First-principles data

* CrNbCN (space group R3m): DFT (PBEsol) magnetic moment 0.45 μB per atom
* MnVAs<sub>2</sub>Br<sub>2</sub> (space group No. 6): DFT (r2SCAN) largest spin moment on one atom 3.498 μB
* K2CdF2Br2 (space group P4/mmm): DFT (LDA) lowest optical phonon at the zone centre (negative if imaginary) 47.33 cm⁻¹
* Zr<sub>3</sub>Mo<sub>3</sub>GaSn (space group No. 146), +1.5% uniaxial strain along [1-100]: DFT (LDA) density of states within about 0.2 eV of the Fermi level 1.054 states/eV per atom, energy relative to the unstrained cell 0.674 meV/atom, uniaxial stress, positive in tension 1.735 GPa
* NbWSe<sub>2</sub>Te<sub>2</sub> (space group No. 187), -0.5% uniaxial strain along [11-20]: rev-vdW-DF2 lattice constant c 13.33 Å, density 8.161 g/cm³, mean distance to the nearest neighbour 2.671 Å, shortest distance from Te to its first shell of neighbours 2.729 Å, longest distance from Te to its first shell of neighbours 2.732 Å, mean transverse strain 0.115 %
* BaSnP<sub>2</sub>O<sub>8</sub> (space group No. 12), +2.4% uniaxial strain along [001], other dimensions held: r2SCAN+D3(BJ)-ATM energy relative to the unstrained cell 3.322 meV/atom, uniaxial stress, positive in tension 3.090 GPa
* CaIn<sub>2</sub>Si<sub>2</sub> (space group No. 99): DFT (PBEsol) (remark: doubtful: the k-mesh, or the interpolation on it, may be too coarse) density of states within about 0.2 eV of the Fermi level 0.170 states/eV per atom
* CoGe<sub>2</sub> (space group No. 64): PET-OMAD-S (machine-learned potential) volume 14.0 Å³ per atom
* Cd<sub>3</sub>SeTe<sub>2</sub> (space group No. 44): PET-OMat-S (machine-learned potential) bulk modulus 37 GPa
* ordered Sn<sub>0.25</sub>Si<sub>0.75</sub>C (space group No. 38), +4.5% uniaxial strain along [001]: DFT (PBE) computed band gap 0.63 eV
* AgCdSb (space group F-43m): PET-OMat-S (machine-learned potential) (remark: without LO-TO splitting) highest zone-center phonon 120 cm⁻¹
* SrGaAlTe<sub>4</sub> (space group No. 23): DFT (PBE) electron effective mass 0.25 electron masses
* cubic SrTiO3 (space group Pm-3m), -2% uniaxial strain along [110]: r2SCAN+rVV10 (remark: doubtful) hole mass (harmonic mean over directions) 1.146 m_e
* Fe<sub>2</sub>PtNi<sub>2</sub> (space group No. 166): EAM (force field) shear modulus (Hill average) 47.92 GPa, Young's modulus (Hill average) 130.7 GPa, elastic constant C11 263.3 GPa, elastic constant C12 126.7 GPa, elastic constant C13 94.15 GPa, elastic constant C33 278.3 GPa
* ThNi<sub>2</sub>Ge<sub>2</sub> (space group No. 139), +1.5% biaxial strain in the (001) plane: DFT (r2SCAN) volume 17.0 Å³ per atom
* MnFe<sub>2</sub>Ni<sub>9</sub> (space group No. 65), -1.5% biaxial strain in the (001) plane: MEAM (force field) energy relative to the unstrained cell 4.113 meV/atom, mean in-plane stress, positive in tension -3.980 GPa
* HgGeF<sub>6</sub> (space group No. 123): DFT (LDA) formation energy -1.90 eV per atom
* ZnGeN2 (space group P3m1), on the lattice of ZnSiN2: CHGNet 0.3.0 (machine-learned potential) shear modulus (Hill average) 28.17 GPa, Young's modulus (Hill average) 81.23 GPa, elastic constant C11 274.1 GPa, elastic constant C12 215.1 GPa, elastic constant C13 189.5 GPa, elastic constant C33 354.4 GPa
* antiperovskite Ca3SnO (space group Pm-3m), +0.75% uniaxial strain along [001]: DFT (PBE) (remark: without LO-TO splitting) highest zone-center phonon 283 cm⁻¹
* KSrCO<sub>3</sub>F (space group No. 187): GW (G0W0 from PBE) computed band gap 6.68 eV; vs experimental value: optical gap = 6.36 eV (single crystal, UV transmission cut-off wavelength)
* ZnHfO<sub>3</sub> (space group No. 161): DFT (r2SCAN) hole mass (harmonic mean over directions) 2.898 m_e
* MoZrS<sub>4</sub> (space group No. 65), at 1 GPa: GFN1-xTB (tight binding) (remark: doubtful: it relaxed to a cell whose proportions differ from the given one's by over 8%) volume 20.8 Å³ per atom
* anatase-type ZrO<sub>2</sub>: CHGNet 0.3.0 (machine-learned potential) volume 14.9 Å³ per atom; vs experimental value: ZrO2 (P21/c): volume = 11.72 Å³/atom (diffraction)
* CuCrAsBr (space group R3m): PET-OMat-S (machine-learned potential) volume 20.7 Å³ per atom
* InN (space group No. 216), -2% uniaxial strain along [111]: DFT (PBE) lowest optical phonon at the zone centre (negative if imaginary) 442.1 cm⁻¹
* AsGaY<sub>2</sub>N<sub>4</sub> (space group No. 6): MACE-MPA-0 (machine-learned potential) formation energy -0.75 eV per atom
* Li<sub>2</sub>VGaO<sub>4</sub> (space group No. 10), on the lattice of Li2VAlO4: DFT (PBEsol) density of states within about 0.2 eV of the Fermi level 0.330 states/eV per atom, spin polarisation near the Fermi level 99.98 %, largest spin moment on one atom 1.784 μB
* ordered Hf<sub>0.5</sub>Zr<sub>0.25</sub>Ti<sub>0.25</sub>Si (space group No. 6), +1.5% biaxial strain in the (100) plane, other dimensions held: PET-OMAD-S (machine-learned potential) energy relative to the unstrained cell 7.649 meV/atom, mean in-plane stress, positive in tension 4.812 GPa
* MgPb<sub>2</sub>TeO<sub>6</sub> (space group No. 225): CHGNet 0.3.0 (machine-learned potential) volume 13.2 Å³ per atom; vs experimental value: volume = 12.72 Å³/atom (diffraction)
* wurtzite CdSe (space group P63mc), +0.8% biaxial strain in the (11-20) plane: PBE+D3(BJ) computed smallest direct gap 0.540 eV; vs experimental value: unstrained CdSe (P63mc): band gap = 1.7 eV (300 K)
* TlF (space group F-43m): CHGNet 0.3.0 (machine-learned potential) volume 30.0 Å³ per atom; vs experimental value: TlF (Pma2): volume = 21.63 Å³/atom (diffraction)
* Mn<sub>2</sub>FeCo (space group No. 25), -2% uniaxial strain along [001]: MEAM (force field) volume 11.7 Å³ per atom